Computed values

- ZrRuNiZn [Pmmm]: r2SCAN intrinsic resistivity at 300 K 15.1 uOhm cm
- LaGa₂Al₂ [I4/mmm]: r2SCAN intrinsic resistivity at 300 K 20.8 uOhm cm
- MgScNi [Cmcm]: PBEsol intrinsic resistivity at 300 K 24.1 uOhm cm
- PtNiSi₂ [Pmc2₁]: r2SCAN intrinsic resistivity at 300 K 16.4 uOhm cm
- SrGa₃Si [I4mm], in the unit cell of SrAl₃Si: PBEsol intrinsic resistivity at 300 K 22.9 uOhm cm
- V₂PdN [R3̄m]: r2SCAN intrinsic resistivity at 300 K 27.7 uOhm cm
- barium disilicide [P6₃/mmc], in the unit cell of SrSi₂: PBEsol intrinsic resistivity at 300 K 27.1 uOhm cm
- CoNi₃Si₈ [Pm3̄m], ε = -2.25% along [110], all other strain components zero: PBEsol intrinsic resistivity at 300 K 8.1 uOhm cm
- MgLuPdAg [F4̄3m]: r2SCAN intrinsic resistivity at 300 K 13.1 uOhm cm
- Ti₅AgAl₄ [P4/mmm]: PBEsol intrinsic resistivity at 300 K 24.9 uOhm cm
- CaLaZn [I4mm]: PBEsol intrinsic resistivity at 300 K 64.6 uOhm cm
- Zr₆ZnAg [Pm3̄]: PBEsol intrinsic resistivity at 300 K 64.3 uOhm cm
- Ca₂RhZn₃ [R3̄m]: r2SCAN intrinsic resistivity at 300 K 26.6 uOhm cm
- TiRh₄Zn₂Mg [P4/mmm]: r2SCAN intrinsic resistivity at 300 K 9.2 uOhm cm
- MgCdCu2 [I4/mmm], on the lattice of MgAgCu2: r2SCAN intrinsic resistivity at 300 K 5.3 uOhm cm
- PtSbSe [Pmn2₁]: PBEsol intrinsic resistivity at 300 K 32.1 uOhm cm
- CaTiGa [P4/nmm]: r2SCAN intrinsic resistivity at 300 K 41.0 uOhm cm
- LaRhBN [P4/nmm]: PBEsol (remark: doubtful) intrinsic resistivity at 300 K 16.8 uOhm cm
- Pt2Si [I4/mmm], -1% uniaxial strain along [001]: PBEsol intrinsic resistivity at 300 K 4.3 uOhm cm [measured: Pt2Si (I4/mmm): resistivity = 35.2 μΩ cm (film, 295 K, four-point probe)]
- HfTi₃C₂N₂ [I4/mmm]: PBEsol intrinsic resistivity at 300 K 17.8 uOhm cm
- Ga2NP [R3m], +2% uniaxial strain along [1-100]: PBEsol (remark: doubtful) intrinsic resistivity at 300 K 43.3 uOhm cm
- Mg₃PtAl₃Si₂ [P6̄2m]: r2SCAN intrinsic resistivity at 300 K 11.8 uOhm cm
- La₃YAl₈ [P3m1]: PBEsol intrinsic resistivity at 300 K 65.9 uOhm cm
- CaAl₂Cu₄ [I4/mmm], in the unit cell of CaMg₂Cu₄: PBEsol intrinsic resistivity at 300 K 16.2 uOhm cm